## KSrHfNbO6 in F-43m
WC results
mean atomic volume: 13.2 Å³/atom

## ordered MgS0.5Te0.5 in Fdd2
DFT (PBEsol) results
mean atomic volume: 27.4 Å³/atom

## BiGa2FeO6 in R3
r2SCAN+rVV10 results
remark: not the ground state
mean atomic volume: 10.9 Å³/atom

## ordered Mg0.5Zn0.5S in Pm
PET-OMAD-S (machine-learned potential) results
mean atomic volume: 20.8 Å³/atom

## ordered Sn1.5Si1.5C in P3m1
DFT (PBEsol) results
mean atomic volume: 17.7 Å³/atom

## LiIrS2 in P-3m1
HISS results
mean atomic volume: 15.7 Å³/atom

## Heusler MnCo2Si in Fm-3m, -0.8% biaxial strain in the (001) plane
PET-OMat-S (machine-learned potential) results
mean atomic volume: 11.1 Å³/atom
experimental value: unstrained MnCo2Si (Fm-3m): volume 11.09 Å³/atom (diffraction)

## face-centered cubic Co
DFT-LDA results
mean atomic volume: 10.1 Å³/atom
experimental value: volume 11.17 Å³/atom (diffraction)

## FePt2Ga in I4/mmm, uniaxial strain ε = +1% along [001]
DFT (PBEsol) results
mean atomic volume: 14.0 Å³/atom

## TiCo2CuAl2 in Amm2
EAM (force field) results
remark: doubtful: it relaxed to a cell whose proportions differ from the given one's by over 8%
mean atomic volume: 14.1 Å³/atom

## Ag3CuSe2 in R32, (11-20) in-plane biaxial strain of -1.5%
BEEF-vdW results
mean atomic volume: 22.4 Å³/atom

## Ga2TeSe4 in I4/m, uniaxial strain ε = +2% along [001]
SCAN+rVV10 results
mean atomic volume: 26.0 Å³/atom

## InMnGaCl6 in P312, AFM, alternating (0001) planes
DFT (PBEsol) results
mean atomic volume: 26.5 Å³/atom

## Ag7Ga2 in P-3m1, +2% uniaxial strain along [0001]
r2SCAN-L results
mean atomic volume: 17.7 Å³/atom

## Fr3RbBrCl3 in Amm2
HSE06 hybrid DFT results
mean atomic volume: 45.4 Å³/atom

## NbWPtCu in Pmm2, under an applied pressure of 16 GPa
MACE-MPA-0 (machine-learned potential) results
mean atomic volume: 14.4 Å³/atom

## CuGe4Se3Te2 in I4mm, under an applied pressure of 2 GPa
PET-OMat-S (machine-learned potential) results
mean atomic volume: 22.8 Å³/atom

## Zr2Ag2Ga3Sn in Fmmm
HISS results
mean atomic volume: 18.3 Å³/atom

## ordered Ba1.5Sr0.5FeO3 in C2
r2SCAN meta-GGA results
mean atomic volume: 16.5 Å³/atom

## RhMn in Pm-3m
DFT-LDA results
mean atomic volume: 12.9 Å³/atom
experimental value: volume 14.20 Å³/atom (diffraction)

## ordered Pb2CdTe0.5S0.5Se2 in C2, (100) in-plane biaxial strain of -1.6%
HSE06 hybrid DFT results
mean atomic volume: 27.3 Å³/atom

## ordered Ba0.5Sr0.5Ca2PBi in I4mm
r2SCAN meta-GGA results
mean atomic volume: 37.1 Å³/atom

## Ti4InC2O in P-6m2
MACE-MPA-0 (machine-learned potential) results
mean atomic volume: 12.6 Å³/atom

## In4B3P7 in Imm2, at 6 GPa
PET-OMat-S (machine-learned potential) results
mean atomic volume: 17.8 Å³/atom